Computed values

Compound  Symmetry  System  Theory  Remark  Result  expt.
La<sub>3</sub>RuAl<sub>2</sub>O<sub>9</sub>  P4/mmm  -  GGA-PBEsol  -  volume 11.2 Å³ per atom  -
Pt<sub>3</sub>IrAl<sub>4</sub>  R3  uniaxially strained by +2% along [0001]  r2SCAN+rVV10  -  volume 14.4 Å³ per atom  -
CdTe  -  -  LDA  without LO-TO splitting  top zone-centre optical mode 151 cm^-1  highest zone-centre phonon = 141 cm⁻¹ (Raman scattering)
defect chalcopyrite ZnGa2Se4  I-4  +2.25% shear strain between [110] and [001]  optB88-vdW  -  CBM effective mass 0.12 mₑ  -
AgPb<sub>4</sub>O<sub>4</sub>Cl  P4/n  -0.75% (001) biaxial strain  rev-vdW-DF2  -  lattice parameter a 8.191 Å; lattice constant c 6.325 Å; calculated density 8.109 g/cm³; ⟨d<sub>NN</sub>⟩ 2.293 Å; distance from lead to the closest atom in its first coordination shell 2.238 Å; longest center-to-vertex distance in the Pb coordination polyhedron 2.290 Å  unstrained AgPb4O4Cl (P4/n): a = 8.197, c = 6.257 Å (diffraction)
Mo2ReS8Ti  Imm2, #44  -  PBE+D3(BJ)  -  calculated density 5.469 g/cm³; ⟨d<sub>NN</sub>⟩ 2.388 Å; lattice parameter a 3.156 Å; length of lattice vector b 23.85 Å; lattice constant c 5.507 Å; mean bond length between the Ti site and its 6 nearest neighbours 2.400 Å  -
TaNbO<sub>5</sub>  Pm  -0.8% (001) biaxial strain  GGA-PBEsol  doubtful  CBM effective mass 0.72 mₑ  -
Nb<sub>2</sub>WCrN<sub>2</sub>  P4mm  -  GGA-PBE  -  lattice parameter a 3.063 Å; lattice constant c 7.609 Å; calculated density 10.46 g/cm³; ⟨d<sub>NN</sub>⟩ 2.121 Å  -
Mo2S3Se  P21/m  -  HSE06  -  theoretical band gap 1.25 eV  Mo2S3Se (alloy, P63/mmc): optical gap = 1.79 eV (1 layer, photoluminescence)
RhCo<sub>4</sub>Ni  Cm  +3% (001) biaxial strain  PET-OMat-S (machine-learned potential)  -  strain energy per atom 16.74 meV per atom; average of the two in-plane principal stresses (tension taken as positive) 7.155 GPa  -
Fe<sub>2</sub>IrPd  P4/mmm  -0.8% (001) biaxial strain  revPBE  doubtful: the average over energy may be far from the value at the Fermi level itself, and can even change the other way  density of electronic states g(E) within roughly 0.4 eV on either side of the Fermi level 0.770 states/eV per atom  -
TiPtSi  Pnma  +1.6% (001) biaxial strain  GGA-PBE  -  softest optical mode frequency at q = 0 (negative if unstable) 69.03 cm^-1  -
HfZrN<sub>2</sub>  P-6m2  -1.2% (0001) biaxial strain  PET-MAD-S 1.6 (machine-learned potential)  -  softest optical mode frequency at q = 0 (negative if unstable) 160.1 cm^-1  -
Sr<sub>2</sub>TiRuO<sub>6</sub>  I4/m  -  GGA-PBE  -  formation energy from the elements -2.48 eV/atom  -
cubic perovskite RbZnF3  Pm-3m  +1% biaxial strain in the (110) plane  GGA-PBEsol  -  volume 14.0 Å³ per atom  unstrained RbZnF3 (P63/mmc): volume = 14.50 Å³/atom (diffraction)
GeCSi6  Pm  -4.5% biaxial strain in the (001) plane  r²SCAN  -  density of electronic states g(E) within roughly 0.2 eV on either side of the Fermi level 0.149 states/eV per atom  -
K<sub>2</sub>TaNbO<sub>6</sub>  P4mm  -  GW (G0W0@PBE)  -  theoretical band gap 2.68 eV  KTa0.5Nb0.5O3 (alloy): band gap = 3.6 eV
Ni<sub>2</sub>GaAs  Pmc2<sub>1</sub>  -1% (001) biaxial strain  MACE-MPA-0 (machine-learned potential)  -  strain energy per atom 0.988 meV per atom; average of the two in-plane principal stresses (tension taken as positive) -1.137 GPa  -
Ba2CuSe3  P-6  -  SevenNet-l3i5 (machine-learned potential)  -  Voigt–Reuss–Hill shear modulus 2.25 GPa; E<sub>VRH</sub> 6.57 GPa; elastic tensor component C<sub>11</sub> 32.51 GPa; elastic tensor component C<sub>12</sub> 31.42 GPa; elastic tensor component C<sub>13</sub> 16.00 GPa; elastic tensor component C<sub>33</sub> 46.68 GPa  -
SnSi<sub>3</sub>  P-4m2  -  GGA-PBE  -  calculated density 3.527 g/cm³; ⟨d<sub>NN</sub>⟩ 2.455 Å; lattice parameter a 4.063 Å; lattice constant c 5.790 Å; mean bond length between the Sn site and its 4 nearest neighbours 2.581 Å  -
GeSiO<sub>4</sub>  Imm2  pressure: 5 GPa  HSE06@PBE  -  theoretical band gap 6.23 eV  -
PdCoGeSi  Pm  -  GGA-PBEsol  -  mean bond length between the Co site and its 10 nearest neighbours 2.533 Å  -
CdZn2O3  P63mc  +1.6% uniaxial strain along [0001]  r²SCAN  without LO-TO splitting  top zone-centre optical mode 581 cm^-1  -
SiCl3  C2/m  +6.75% shear strain between [010] and [100]  HSE06@PBE  -  theoretical band gap 6.10 eV  -